Computed values

| Formula | Space group | System | Theory | Remark | Result | measured |
|---|---|---|---|---|---|---|
| TiWSi4 | F222, orthorhombic | - | rev-vdW-DF2 | - | density of electronic states g(E) within roughly 0.4 eV on either side of the Fermi level 0.345 states/eV per atom | - |
| NbSeBr | F-43m | (001) surface, 15.5 Å film | DFT-PBEsol | - | surface energy 0.23 J m-2 | - |
| beta-silicon nitride | - | (0001) surface, thickness t = 7.3 Å | revPBE | - | ionisation energy 5.45 eV | - |
| SnSi2GeO8 | C2, monoclinic | - | DFT-PBEsol | - | enthalpy of formation -2.16 eV/atom | - |
| IrNiSi2 | Pmm2 | (110) surface, 6.7 Å film | DFT (LDA) | doubtful: it includes the strain energy of another functional's geometry | surface energy 1.66 J m-2 | - |
| In2Ga4AsSb5 | Pm, monoclinic | Sn dopant on a Sb site (Sn_Sb) (site 4 of 5), 10% Sn doping | r2SCAN+SOC | - | density of electronic states g(E) within roughly 0.4 eV on either side of the Fermi level 0.112 states/eV per atom | - |
| HgPbSTe | R3m, rhombohedral | (11-20) surface, thickness t = 7.2 Å | DFT-PBEsol | - | calculated minimum direct band gap 1.188 eV | - |
| rutile titania | - | N dopant on an O site (N_O), 1 of 16 replaced | DFT-PBEsol | doubtful | largest local spin magnetic moment μ_spin 0.515 Bohr magnetons | - |
| PbSnSSe | R3m | - | DFT-PBE | without LO-TO splitting | highest optical phonon frequency at Γ 181 1/cm | - |
| β-GaAlO3 | C2/m, monoclinic | - | PBE+D4 | doubtful: it includes the strain energy of another functional's geometry | enthalpy of formation -2.52 eV/atom | - |
| CSi7 | P-4m2 | neutral C vacancy, 32-atom cell | DFT-r2SCAN | - | density of electronic states g(E) within roughly 0.4 eV on either side of the Fermi level 0.074 states/eV per atom | - |
| thortveitite-type In2Ge2O7 | C2/m | (110) surface, 16.0 Å film | DFT (LDA) | - | ionisation energy 7.49 eV | - |
| lead(II) bromide (PbBr2) | - | 2D sheet | PW91 | - | E_vac − E_CBM 4.33 eV | - |
| NbWMo2S8 | Pmm2, orthorhombic | - | GFN1-xTB (tight binding) | - | density of electronic states g(E) within roughly 0.4 eV on either side of the Fermi level 0.317 states/eV per atom | - |
| B20 cobalt monosilicide | - | (001) surface, thickness t = 11.0 Å | DFT-r2SCAN | - | surface energy 2.11 J m-2 | - |
| ZrTiSnSe6 | Cm | - | r2SCAN+rVV10 | - | V/N 25.0 Å^3/atom | - |
| Zr2AlC MAX phase | - | (11-20) surface, thickness t = 8.2 Å | DFT (LDA) | - | calculated bandgap energy 0.00 eV | - |
| CrAlB3 | Cm | (010) surface, 7.3 Å film | DFT-PBEsol | doubtful | density of electronic states g(E) within roughly 0.2 eV on either side of the Fermi level 0.428 states/eV per atom | - |
| 4H-gold | P6_3/mmc, hexagonal | (0001) surface, thickness t = 16.7 Å | rSCAN | doubtful: it includes the strain energy of another functional's geometry | surface energy 0.77 J m-2 | Au (Fm-3m): mean surface energy = 1.41 J/m² (near melting point) |
| IrNiCuAl3 | P4mm, tetragonal | neutral Al-on-Ni antisite defect (Al_Ni), 24-site supercell | DFT-PBE | - | mean outward NN displacement Δr around the defect 0.097 angstrom; largest atomic shift in the host crystal 0.157 angstrom | - |
| rhombohedral bismuth | R-3m, rhombohedral | substitutional Pb (Pb_Bi), 3.12% Pb doping | DFT-PBE | - | a-axis lattice constant 4.565 angstrom; lattice parameter c 12.15 angstrom; average distance from the impurity site to the 3 nearest atoms 3.144 angstrom; relative change in volume per atom 0.012 % | - |
| Si3GeP4Br4 | C2, monoclinic | - | DFT (LDA) | doubtful: it relaxed to a cell whose proportions differ from the given one's by over 8% | enthalpy of formation -0.13 eV/atom | - |
| α-germanium monoselenide | Pnma, orthorhombic | 2D sheet, 3 monolayers | RPBE | - | E_vac − E_CBM 3.66 eV | GeSe (Pnma): electron affinity = 4.27 eV (ionisation energy less the band gap) |
| SrCu4As2 | R-3m | - | r2SCAN+rVV10 | - | density of electronic states g(E) within roughly 0.4 eV on either side of the Fermi level 0.205 states/eV per atom | - |
| δ1-molybdenum mononitride | - | (11-20) surface, thickness t = 7.1 Å | DFT-PBEsol | - | average nearest-neighbor distance 2.100 angstrom; slab thickness between the outermost nuclei 5.543 angstrom; closest atom–atom distance 2.048 angstrom | - |
| Al2CS | R3m, rhombohedral | neutral Al vacancy defect (Vac_Al) (3-fold site), 28-site supercell | SCAN | - | total spin magnetic moment of the cell 3 Bohr magnetons; largest local spin magnetic moment μ_spin 0.380 Bohr magnetons | - |
| cubic perovskite KMgF3 | Pm-3m | - | DFT-HSE06 | - | calculated widest band gap in the vicinity of the Fermi level 9.182 eV; calculated HOMO-LUMO energy gap ΔEHL 9.182 eV | - |
| Mo3B2 | P4/mbm, tetragonal | neutral Mo vacancy defect (Vac_Mo) (6-fold site), B-rich limit, 30-atom supercell | DFT-PBE | - | ΔEf 1.98 eV | - |
| Sc2InAlO6 | R3 | neutral O vacancy (site 2 of 2), 40-atom cell | DFT-r2SCAN | - | mean outward NN displacement Δr around the defect 0.000 angstrom; largest atomic shift in the host crystal 0.314 angstrom | - |
| silicon (Si) | - | substitutional Ga (Ga_Si), 1 of 54 replaced | DFT-PBEsol | - | a-axis lattice constant 5.438 angstrom; average distance from the impurity site to the 4 nearest atoms 2.374 angstrom; relative change in volume per atom 0.253 % | - |
| FeAg | P4/mmm, tetragonal | - | DFT-PBE | - | V/N 15.1 Å^3/atom | - |
| C | Fd-3m | (110) surface, 12.6 Å film, hydrogen-capped | DFT-PBE | - | ionisation energy 3.03 eV | - |